Simulation summary

formula & symmetry & system & method & result & experiment \\
\hline
PdPt6Th2U & I4/mmm & - & r2SCAN+rVV10 & formation energy -1.10 eV/atom & - \\
FeNdO5Sr2 & Ima2 & - & r2SCAN+U & formation energy -2.89 eV/atom & - \\
BrClFe & P2/m & - & r2SCAN+rVV10 & volume 23.1 Å³/atom & - \\
Bi2Mn2Ra & Pnma & - & r2SCAN meta-GGA & magnetic moment 0.00 μB/atom & - \\
F6HgNiRb2 & Fm-3m & - & r2SCAN meta-GGA & computed band gap 1.84 eV & - \\
C2EuMgO6 & R-3c & - & r2SCAN meta-GGA & density 4.31 g/cm³; energy above competing phases 9 meV/atom; cohesive energy 5.91 eV/atom & - \\
Ca5SnBr6 & C2/m & - & r2SCAN+rVV10 & density 3.40 g/cm³; energy above competing phases 33 meV/atom; cohesive energy 3.84 eV/atom & - \\
beta-O2Pt & Pnnm & - & r2SCAN meta-GGA & formation energy -0.62 eV/atom & O2Pt (phase not stated): formation enthalpy -0.464 eV/atom (298 K) \\
YNi3Zn2 & P6/mmm & no spin & r2SCAN meta-GGA & formation energy -0.37 eV/atom & - \\
Y2Be2SiO7 & P-421m & - & r2SCAN meta-GGA & magnetic moment 0.00 μB/atom & - \\
BaInLiSb2 & P2/m & - & DFT (PBE) & magnetic moment 0.00 μB/atom & - \\
BiLi3 & R3m & - & r2SCAN meta-GGA & volume 19.8 Å³/atom & - \\
CuF4K & Cmc2_1 & - & HSE06+D3 & magnetic moment 0.00 μB/atom & - \\
Au2Hf5Pd4Sn6 & Cm & - & r2SCAN meta-GGA & computed band gap 0.00 eV & - \\
ScSi2Ti & Amm2 & - & r2SCAN meta-GGA & density 3.78 g/cm³; energy above competing phases 53 meV/atom; cohesive energy 5.29 eV/atom; states at Fermi level 0.43 per eV per atom & - \\
ordered W0.5Mo0.5Pt & Pmm2 & - & r2SCAN meta-GGA & formation energy -0.30 eV/atom & - \\
BrIPt & Cm & - & r2SCAN+rVV10 & volume 30.4 Å³/atom & - \\
BrCl2Te6 & Cm & - & DD-r2SCANH with spin-orbit coupling & computed band gap 1.01 eV & - \\
AgHgRbTe2 & Pnma & - & r2SCAN+rVV10 & formation energy -0.54 eV/atom & - \\
CsYbCl3 & Pm-3m & - & DFT (PBE) & magnetic moment 0.00 μB/atom & - \\
Cr2F3O2 & C2/c & - & r2SCAN+U & density 4.46 g/cm³; energy above competing phases 32 meV/atom; states at Fermi level 0.25 per eV per atom & - \\
AuK & Pm-3m & - & DFT (PBE) & formation energy -0.28 eV/atom & - \\
O6WY2 & P4_2/mnm & - & DFT (PBE) & density 6.13 g/cm³; cohesive energy 6.93 eV/atom & O6WY2 (P21/m): density 6630 kg/m³ \\
GaKO2 & P4_12_12 & - & r2SCAN meta-GGA & volume 15.4 Å³/atom & GaKO2 (Pbca): volume 15.07 Å³/atom (diffraction) \\
Ac2BaO8Si2 & R-3 & - & r2SCAN meta-GGA & volume 14.0 Å³/atom & - \\
Zr2TeBr6 & C2/m & - & r2SCAN meta-GGA & volume 34.9 Å³/atom & - \\
AgLiO6V2 & C2 & no spin & r2SCAN meta-GGA & formation energy -2.18 eV/atom & - \\
MnNi2Se3 & P6_3/mmc & - & r2SCAN+rVV10 & volume 17.0 Å³/atom & - \\
As2MnO2Sr2Zn2 & I4/mmm & - & r2SCAN meta-GGA & magnetic moment 0.00 μB/atom & - \\
FILu2O2 & P4/nmm & - & HSEsol & volume 17.5 Å³/atom & - \\
CdF6HgSr & P-62c & - & r2SCAN+rVV10 & formation energy -2.82 eV/atom & - \\
wolframite-type FeO4W & - & - & DFT (PBE) & magnetic moment 0.00 μB/atom & - \\